Calculated properties

r2SCAN+SOC predicts that intermetallic HfZr$_3$Au$_2$ (#99) has an atomic volume of 21 Å³ per atom.
r2SCAN gives the lanthanum iridium copper carbide La$_2$IrCuC (#123) an atomic volume of 22 Å³ per atom.
HSE06 predicts that Ba$_3$Sc$_2$ZrS$_5$O$_4$ (#1) has an atomic volume of 21 Å³ per atom.
r2SCAN predicts that the cesium zinc thallium fluoride CsZnTlF$_4$ (#107) has an atomic volume of 18 Å³ per atom.
When NiSe2 (Pa-3) is measured, the volume is 17.67 Å³/atom (diffraction). LDA predicts that the nickel selenide NiSe$_2$ (#164) has an atomic volume of 17 Å³ per atom.
r2SCAN+D4 predicts that AgIn$_3$As$_2$Se$_2$ (#115) has an atomic volume of 28 Å³ per atom.
r2SCAN gives intermetallic Pt$_4$AuCu (#123) an atomic volume of 15 Å³ per atom.
HSE06 gives the zirconium aluminum silicide ZrAl$_2$Si (#63) an atomic volume of 17 Å³ per atom.